First-principles data

At the isotropic Eliashberg theory in PBEsol level, CuZr$_2$Sb$_3$ (#115) shows an isotropic Eliashberg T$_c$ of 0.6 K.

According to isotropic Eliashberg theory in PBEsol, Cu$_2$Ti$_2$SiP (#26) has an isotropic Eliashberg T$_c$ of 0.0 K.

According to isotropic Eliashberg theory in PBEsol, TlPt$_2$Y$_2$ (#127) has an isotropic Eliashberg T$_c$ of 1.1 K.

According to isotropic Eliashberg theory in PBEsol, Ti$_3$N$_2$H$_2$ (#166) has an isotropic Eliashberg T$_c$ of 0.4 K.

According to isotropic Eliashberg theory in PBEsol, ScS (#194) has an isotropic Eliashberg T$_c$ of 0.2 K. In experiments on ScS (Fm-3m), the superconducting temperature is 4.8 K (by specific heat, on a polycrystal).

At the isotropic Eliashberg theory in PBEsol level, fluorite-type Al$_2$Cu (#225) shows an isotropic Eliashberg T$_c$ of 0.0 K. Experimentally, Al2Cu (Al2Cu type, I4/mcm) has a superconducting temperature of 1.02 K.

According to isotropic Eliashberg theory in PBEsol, hexagonal ZrP (#194) has an isotropic Eliashberg T$_c$ of 0.0 K.

At the isotropic Eliashberg theory in PBEsol level, RuNb$_7$ (#229) shows an isotropic Eliashberg T$_c$ of 3.1 K.

According to isotropic Eliashberg theory in PBEsol, TlCu4Se3 (P4/mmm) has an isotropic Eliashberg T$_c$ of 0.0 K.

According to isotropic Eliashberg theory in PBEsol, Nb$_2$LiB$_2$ (#127) has an isotropic Eliashberg T$_c$ of 2.9 K.

According to isotropic Eliashberg theory in PBEsol, Y$_2$ON (#141) has an isotropic Eliashberg T$_c$ of 0.5 K.

At the isotropic Eliashberg theory in PBEsol level, Al$_2$ScLu (#225) shows an isotropic Eliashberg T$_c$ of 0.0 K.

At the isotropic Eliashberg theory in PBEsol level, rock-salt ThN (Fm-3m) shows an isotropic Eliashberg T$_c$ of 1.1 K. As measured, ThN (Fm-3m) has a superconducting temperature of 3.3 K.

At the isotropic Eliashberg theory in PBEsol level, MoTi$_2$B$_2$ (#65) shows an isotropic Eliashberg T$_c$ of 0.8 K.

According to isotropic Eliashberg theory in PBEsol, SnAc$_3$ (#221) has an isotropic Eliashberg T$_c$ of 2.8 K.

According to isotropic Eliashberg theory in PBEsol, LuRhH3 (Pm-3m) has an isotropic Eliashberg T$_c$ of 5.0 K.

According to isotropic Eliashberg theory in PBEsol, ReLaSi$_2$ (#63) has an isotropic Eliashberg T$_c$ of 0.5 K.

According to isotropic Eliashberg theory in PBEsol, Zr2MoAu (P4/mmm) has an isotropic Eliashberg T$_c$ of 1.6 K.

At the isotropic Eliashberg theory in PBEsol level, PbAs$_3$ (#166) shows an isotropic Eliashberg T$_c$ of 0.2 K.

According to isotropic Eliashberg theory in PBEsol, BiCdBa$_2$ (#225) has an isotropic Eliashberg T$_c$ of 3.0 K.

At the isotropic Eliashberg theory in PBEsol level, GaAu$_2$SrSi (#129) shows an isotropic Eliashberg T$_c$ of 1.2 K.

According to isotropic Eliashberg theory in PBEsol, CsCl-type ZnZr has an isotropic Eliashberg T$_c$ of 0.0 K.

At the isotropic Eliashberg theory in r2SCAN level, Tc$_7$MoZr$_2$Sc$_2$ (#160) shows an isotropic Eliashberg T$_c$ of 13.9 K.

According to isotropic Eliashberg theory in PBEsol, ThPd2B2C (I4/mmm) has an isotropic Eliashberg T$_c$ of 10.0 K. Measurements on ThPd2B2C (I4/mmm) find a superconducting temperature of 14.5 K (LuNi2B2C type).